First-principles data

Formula & Space group & Case & Functional & Remark & Result & lab value \\
\hline
Cd2HgBeS4 & Pmm2 & - & DFT (r2SCAN) & doubtful & hole mass (harmonic mean over directions) 0.436 m_e & - \\
B5Al2P4As3 & R3m & - & DFT (r2SCAN) & - & density 3.640 g/cm³; mean distance to the nearest neighbour 2.059 Å; lattice constant a 3.442 Å; lattice constant c 60.90 Å; mean distance from the B site to its 4 nearest neighbours 2.070 Å & - \\
orthorhombic LaIrC2 & Cmcm, no. 63 & - & DFT (PBEsol) & - & volume 14.1 Å³ per atom & - \\
cubic Sn6SiO8 & F-43m, no. 216 & - & DD-RSH-CAM & - & theoretical band gap 2.66 eV & - \\
monoclinic Zr3Ti6CN2 & C2/m, no. 12 & - & HSE03 & - & theoretical band gap 0.00 eV & - \\
rhombohedral ScAlO3 & R3c, no. 161 & - & DFT (PBEsol) & - & elastic Debye temperature 780.3 K & - \\
tetragonal SrSe3 & P-42_1m, no. 113 & - & GW (G₀W₀@HSE06) & - & theoretical smallest direct gap 2.604 eV & - \\
Ta2CO & P4/mmm & - & hybrid DFT (HSE06) & - & volume 10.9 Å³ per atom & - \\
cubic FeCo2Pb & Fm-3m, no. 225 & - & TM & - & volume 13.8 Å³ per atom & - \\
Sc2AlSi2 & Immm & - & hybrid DFT (HSE06) & - & density of states within about 0.2 eV of the Fermi level 0.360 states/eV per atom & - \\
tetragonal In2SbBi & P-4m2, no. 115 & - & PET-OMAD-S (machine-learned potential) & - & volume 36.2 Å³ per atom & - \\
orthorhombic Zr2Fe2Al & Immm, no. 71 & uniaxially strained by +1.5% along [100] & hybrid DFT (HSE06) & - & volume 16.0 Å³ per atom & - \\
rhombohedral MgSnTe2 & R-3m, no. 166 & - & MACE-MPA-0 (machine-learned potential) & - & shear modulus (Hill average) 22.89 GPa; Young's modulus (Hill average) 57.83 GPa; elastic constant C11 66.78 GPa; elastic constant C12 23.54 GPa; elastic constant C13 29.40 GPa; elastic constant C33 68.77 GPa & - \\
Sn4Si5Ge & Imm2 & - & SevenNet-l3i5 (machine-learned potential) & - & volume 26.3 Å³ per atom & - \\
orthorhombic La2PtGe & Amm2, no. 38 & - & PET-OMat-S (machine-learned potential) & - & bulk modulus 68 GPa & - \\
orthorhombic Hf3TiC2N2 & Pmm2, no. 25 & in the Hf3ZrC2N2 lattice & DFT (PBEsol) & - & resistivity at 300 K 16.3 μΩ cm & - \\
orthorhombic Ca3Mn2O5 & Immm, no. 71 & - & DFT (PBEsol) & without LO-TO splitting & top optical phonon 623 cm⁻¹ & - \\
tetragonal HfMoN & P4/nmm, no. 129 & - & WC & - & density of states within about 0.2 eV of the Fermi level 0.400 states/eV per atom & - \\
tetragonal BaO2 & - & uniaxially strained by -1% along [100] & DFT (r2SCAN) & without LO-TO splitting & top optical phonon 910 cm⁻¹ & unstrained BaO2 (I4/mmm): highest zone-centre phonon 843 cm⁻¹ (powder, Raman) \\
BaRu2P2 & I4/mmm & - & PET-OMAD-S (machine-learned potential) & - & lowest optical phonon at the zone centre (negative if imaginary) 82.41 cm⁻¹ & - \\
rhombohedral La2CoNiO6 & R-3, no. 148 & - & DFT (PBEsol) & doubtful & highest zone-centre vibration of the computed cell 564.0 cm⁻¹; energy of mixing from LaNiO3 and LaCoO3 in the R-3c structure 1.778 meV/atom & - \\
rhombohedral BaSrHf2O6 & R3, no. 146 & external pressure of 10 GPa & DFT (PBEsol) & without LO-TO splitting & top optical phonon 715 cm⁻¹ & - \\
orthorhombic Ta2NbAsB2 & Amm2, no. 38 & - & HSE12s & doubtful: the cell is unstable against strain in DFT & bulk modulus 201 GPa & - \\
tetragonal HfTiO4 & I4_1md, no. 109 & +3.6% uniaxial deformation along [001], cell otherwise fixed & hybrid DFT (HSE06) & - & theoretical band gap 3.88 eV & HfTiO4 (orthorhombic, Pbcn): optical gap 3.42 eV (film, annealed, indirect allowed transition, XPS Hf:Ti 0.38:0.62, optical absorption) \\
tetragonal RbK4CuO2Te & P4/mmm, no. 123 & - & MGGAC & - & mean electron mass 1.27 electron masses & - \\
Hf2Mo3Pt & R-3m & - & hybrid DFT (HSE06) & - & theoretical band gap 0.00 eV & - \\
tetragonal RhPt3 & I4/mmm, no. 139 & - & DFT (r2SCAN) & - & resistivity from phonons at 300 K (in the basal plane) 11.98 μΩ cm; resistivity from phonons at 300 K (along c) 14.79 μΩ cm; electron-phonon coupling constant λ 0.658; electrons' mean free path at 300 K 3.847 nm & - \\
rhombohedral AgLaPtAu & R3m, no. 160 & - & revTPSS & - & theoretical band gap 0.00 eV & - \\
In2GaAlSb3As & P1 & - & DFT (LDA) & - & theoretical smallest direct gap 0.152 eV & - \\
tetragonal HfV5Sn2 & P-4m2, no. 115 & - & hybrid DFT (HSE06) & doubtful: it includes the strain energy of another functional's geometry & energy of formation -0.07 eV per atom & - \\
orthorhombic Pd2Ni4AgAuSn4 & Immm, no. 71 & - & DFT (r2SCAN) & - & density 9.546 g/cm³; mean distance to the nearest neighbour 2.622 Å; lattice constant a 5.486 Å; lattice constant b 8.445 Å; lattice constant c 9.216 Å; mean distance from Ag to its 6 nearest neighbours 2.722 Å & - \\
Hf2Ti3Pt & R-3m & - & DFT (PBEsol) & - & density of states within about 0.2 eV of the Fermi level 1.263 states/eV per atom; shear modulus (Hill average) 55.71 GPa; Young's modulus (Hill average) 148.1 GPa; elastic constant C11 203.2 GPa; elastic constant C12 90.48 GPa; elastic constant C13 120.1 GPa & - \\